CaMg2Ni2 in I4/mmm, No. 139 by MACE-MPA-0 (machine-learned potential) → lowest optical phonon at the zone centre (negative if imaginary) 111.6 cm⁻¹
W8AlGa3 in Immm by PBEsol (remark: doubtful: the average over energy may be far from the value at the Fermi level itself, and can even change the other way) → density of states within about 0.4 eV of the Fermi level 0.647 states/eV per atom
CsKH2S2 in Pm, No. 6, -1% biaxial strain in the (100) plane by GW (G0W0@HSE06) → calculated smallest direct gap 5.781 eV
Sr2Cu2NiO2Se2 in I4/mmm, No. 139 by r2SCAN+rVV10 → density of states within about 0.2 eV of the Fermi level 0.409 states/eV per atom, spin polarisation near the Fermi level -44.51 %, largest spin moment on one atom 0.966 μB [measured: ordered moment 1.31 μB (for Ni, 5 K, powder neutron diffraction)]
rock-salt HfN in Fm-3m by MACE-MPA-0 (machine-learned potential) → volume 12 Å³ per atom [measured: volume 11.53 Å³/atom (diffraction)]
Ta2Zr2Ru in I4/mmm, No. 139 by r2SCAN (remark: doubtful: it relaxed to a cell whose proportions differ from the given one's by over 8%) → bulk modulus 137 GPa
CsRb2Bi in Fm-3m, No. 225 by MS2 → volume 47 Å³ per atom
TeBr3 in Cm, No. 8, at 1.5 GPa by rVV10 → volume 31 Å³ per atom
Fe3Al in Fm-3m, +3.6% biaxial strain in the (111) plane by r2SCAN → volume 13 Å³ per atom
AgCuZnSiTe3Se in P1, No. 1 by PET-OMat-S (machine-learned potential) → bulk modulus 47 GPa
ZrTiC in C2/m by PET-OMAD-S (machine-learned potential) (remark: doubtful: this method may have relaxed the cell to another structure than the given one) → formation energy -0.7 eV per atom
CsRbS in R-3m, No. 166 by SCAN → mean electron effective mass 0.36 electron masses
Y3Sc2InN6 in P3m1, No. 156 by PBEsol → elastic constant C13 94.98 GPa, elastic constant C33 354.0 GPa, elastic constant C44 107.8 GPa, Poisson's ratio (Hill average) 0.236, longitudinal speed of sound in a polycrystal 7.559 km/s, transverse speed of sound in a polycrystal 4.442 km/s
BaZnBiH in P3m1, No. 156 by PBEsol → volume 24 Å³ per atom
LiC2N2Br in C2/m, No. 12 by RPA@r2SCAN (remark: doubtful: it includes the strain energy of another functional's geometry) → formation energy 0.1 eV per atom
CaHfCu4Al2 in P-6m2, No. 187 by PBEsol → elastic constant C33 104.8 GPa, elastic constant C44 42.03 GPa, Poisson's ratio (Hill average) 0.260, longitudinal speed of sound in a polycrystal 4.750 km/s, transverse speed of sound in a polycrystal 2.707 km/s, elastic Debye temperature 354.4 K
MgCdZn2O4 in I-4m2 by LDA → hole mass (harmonic mean over directions) 0.650 m_e, shear modulus (Hill average) 83.01 GPa, Young's modulus (Hill average) 217.2 GPa, elastic constant C11 297.5 GPa, elastic constant C12 124.7 GPa
SrCaMgPSb in Cmc21, No. 36 by r2SCAN → hole mass (harmonic mean over directions) 0.492 m_e
CsKRb2Mg4Bi4 in I4mm, No. 107 by LDA → volume 34 Å³ per atom
cinnabar (HgS) in P3221, +0.8% biaxial strain in the (11-20) plane by PET-MAD-S 1.6+D3(BJ) (machine-learned potential) → energy relative to the unstrained cell 0.529 meV/atom, mean in-plane stress, positive in tension 0.429 GPa
D022 VNi3 in I4/mmm, No. 139, -0.75% biaxial strain in the (001) plane by PBEsol → density of states within about 0.2 eV of the Fermi level 0.669 states/eV per atom, mean Fermi velocity 2.748 10⁵ m/s, energy relative to the unstrained cell 1.381 meV/atom, mean in-plane stress, positive in tension -2.681 GPa
MnC2N2SeS in Cm by rVV10 (remark: not the ground state; without LO-TO splitting) → highest zone-center phonon frequency 2063 cm⁻¹
HgBeZn2S2Se2 in P2 by r2SCAN → hole mass (harmonic mean over directions) 0.326 m_e, highest zone-centre vibration of the computed cell 459.2 cm⁻¹, energy of mixing from HgZn3S2Se2 and HgBe3S2Se2 in the Cmm2 structure 0.143 meV/atom
ullmannite-type IrSbS by r2SCAN → calculated smallest direct gap 1.861 eV